compound  symmetry  case  functional  remark  result  experimental value
TiSi2O6  C222, no. 21  -  DFT-LDA  doubtful: it includes the strain energy of another functional's geometry  formation energy per atom -3.07 eV atom⁻¹  -
RuFeSe4  P2/m  -  MACE-MPA-0 (machine-learned potential)  -  VRH shear modulus G 75.14 GPa; Young's modulus E in the Hill approximation 184.9 GPa; ν_VRH 0.230; vL (polycrystal) 5.412 km s⁻¹; speed of sound (shear waves, polycrystal) 3.203 km s⁻¹; Debye temperature from elastic wave velocities 404.1 K  -
C11b Hf2Cu  -  -1.6% isotropic strain within the (001) plane  r2SCAN meta-GGA  doubtful: differences from other cells or methods may come from unequal k-meshes, smearings or other settings; without LO-TO splitting  maximum zone-center phonon frequency (no LO-TO splitting) 162 cm^-1  -
LaOF  P4/nmm, no. 129  -  GW (G0W0 from PBE)  -  calculated electronic band gap 3.62 eV  -
ZrN  Fm-3m  at 9 GPa  DFT (PBE)  -  compression modulus 289 GPa  ZrN (Fm-3m) at ambient pressure: bulk modulus = 216 GPa (single crystal, from measured single-crystal elastic constants)
SrPbO3  P3m1  -  DFT (PBE)  -  calculated electronic band gap 0.00 eV  SrPbO3 (Pnma): band gap = 1.76 eV (optical)
Li4CoTl  Fmmm  -  DFT (PBE)  -  cell length a 4.536 Å; b 8.691 Å; c-axis length 20.73 Å  -
Mg2ScTa  Pmm2, no. 25  -1% isotropic strain within the (001) plane  DFT (PBEsol)  -  DOS within ~0.2 eV of EF 1.012 states/eV per atom; strain energy per atom 1.058 meV atom⁻¹; mean in-plane stress (negative in compression) -0.807 GPa  -
ZrSi4C2Ge3  R3m, no. 160  -  r2SCAN meta-GGA  -  DOS within ~0.2 eV of EF 0.388 states/eV per atom  -
demicheleite-(Cl) (BiSCl)  -  -  DFT-LDA  -  hole effective mass mh* harmonically averaged over directions 0.548 m_0  -
MgZn2O3  Cm, no. 8  Cm configuration, 50% heteroatomic pairs  SevenNet-l3i5+D3(BJ) (machine-learned potential)  -  atomic volume 12.1 Å3/atom  -
Li3PS2Se2  P-42m, no. 111  Cmm2 configuration, 57% heteroatomic pairs  PET-OMAD-S (machine-learned potential)  -  VRH shear modulus G 10.51 GPa; Young's modulus E in the Hill approximation 28.37 GPa; highest Γ-point phonon frequency of the simulation cell 532.8 cm^-1; ν_VRH 0.350; vL (polycrystal) 4.074 km s⁻¹; speed of sound (shear waves, polycrystal) 1.958 km s⁻¹  -
WMoB4  R-3m, no. 166  -0.75% isotropic strain within the (10-10) plane  DFT (PBEsol)  -  cell length a 3.002 Å; c-axis length 41.40 Å; D_calc 10.02 g/cm^3; average nearest-neighbor distance ⟨dNN⟩ 1.922 Å; smallest first-neighbour distance of tungsten 2.197 Å; largest W–ligand distance in the first coordination shell 2.367 Å  -
RbLuSe2  R-3m, no. 166  +2.25% [11-20]/[1-100] shear strain  SevenNet-0 (machine-learned potential)  -  strain energy per atom 1.031 meV atom⁻¹; tangential stress 0.496 GPa  -
ZrTiN2  P-6m2, no. 187  -  r2SCAN meta-GGA  -  formation energy per atom -1.84 eV atom⁻¹  -
NbZn2  Fd-3m, no. 227  -  r2SCAN+SOC  -  vL (polycrystal) 5.820 km s⁻¹; speed of sound (shear waves, polycrystal) 3.388 km s⁻¹; Debye temperature from elastic wave velocities 456.6 K  -